{"compound": "MgCd2PAs", "space_group": "P3m1", "method": "DFT-PBEsol", "lattice parameter a [angstrom]": 4.219, "c lattice constant [angstrom]": 6.805, "crystal density [g/cm3]": 5.620, "average nearest-neighbor distance [angstrom]": 2.689, "smallest interatomic separation [angstrom]": 2.624}
{"compound": "MoP4", "space_group": "C2/c", "method": "DFT-PBE", "smallest interatomic separation [angstrom]": 2.213}
{"compound": "AuCuSn2", "space_group": "P-6m2", "method": "PET-OMat-S (machine-learned potential)", "atomic volume [A^3/atom]": 22}
{"compound": "L12 TiPt3", "space_group": "Pm-3m", "system": "(111) surface, 13.5 Å film", "method": "rev-vdW-DF2", "remark": "doubtful: it includes the strain energy of another functional's geometry", "specific surface energy [J/m^2]": 2.0}
{"compound": "orthorhombic Nb2O5(010) slab", "space_group": "No. 59", "system": "6.4 Å thick layer", "method": "DFT (r2SCAN)", "calculated band gap E_g [eV]": 2.3, "observed": "bulk Nb2O5 (phase not stated): band gap 3.4 eV (approximate)"}
{"compound": "trigonal Mg2Cd2Se3Te(11-20) slab", "space_group": "No. 156", "system": "6.6 Å thick layer", "method": "r²SCAN+D3(BJ)", "remark": "doubtful: it includes the strain energy of another functional's geometry", "specific surface energy [J/m^2]": 0.5}
{"compound": "monoclinic Ta2Nb2AsP3", "space_group": "No. 8", "system": "neutral P monovacancy (VP) (site 3 of 3), 24-atom simulation cell", "method": "DFT (r2SCAN)", "average nearest-neighbor outward relaxation at the defect site [angstrom]": 0.029, "greatest distance moved by any host atom [angstrom]": 0.072}
{"compound": "orthorhombic MgZnSiO4", "space_group": "No. 74", "method": "DFT-PBEsol", "hole effective mass (harmonic mean over directions) [m_0]": 1.118}
{"compound": "trigonal CoCu2", "space_group": "No. 164", "method": "WC", "magnetic moment per atom [μB/atom]": 0.5}
{"compound": "monoclinic Hg4ZnTe5", "space_group": "No. 8", "system": "neutral Hg monovacancy (VHg) (site 3 of 4), 30-atom cell, μ_i = μ_i(pure element)", "method": "PET-MAD-S 1.6+D3(BJ) (machine-learned potential)", "E_f [eV]": 1.4}
{"compound": "monoclinic Ta3NbC4(010) slab", "space_group": "No. 12", "system": "6.3 Å thick layer", "method": "DFT (r2SCAN)", "WF [eV]": 4.1}
{"compound": "monoclinic LaYGeO5", "space_group": "No. 7", "system": "As incorporated on the O sublattice (AsO) (site 4 of 10), substituted fraction x = 1/20", "method": "HSE06@PBE", "calculated width of the largest electronic gap close to E_F [eV]": 1.902, "calculated occupied-unoccupied gap [eV]": 1.373, "cell spin magnetic moment [μ_B]": 1, "highest spin magnetic moment among all atomic sites [μ_B]": 0.260}
{"compound": "ZnHg3S2Te2", "space_group": "P3m1", "method": "SevenNet-0 (machine-learned potential)", "E_f [eV/atom]": -0.2}
{"compound": "orthorhombic Si", "space_group": "No. 63", "method": "PET-OMat-S (machine-learned potential)", "atomic volume [A^3/atom]": 20, "observed": "Si (Fd-3m): volume 20.02 Å³/atom (298 K, diffraction)"}
{"compound": "monoclinic W2MoSi6", "space_group": "No. 12", "method": "MACE-MPA-0 (machine-learned potential)", "atomic volume [A^3/atom]": 14}
{"compound": "monoclinic Pb2SnTiO6", "space_group": "No. 6", "system": "neutral Sn antisite on the Pb site (SnPb), 30-atom simulation cell", "method": "DFT-PBE", "average nearest-neighbor outward relaxation at the defect site [angstrom]": 0.032, "greatest distance moved by any host atom [angstrom]": 0.232}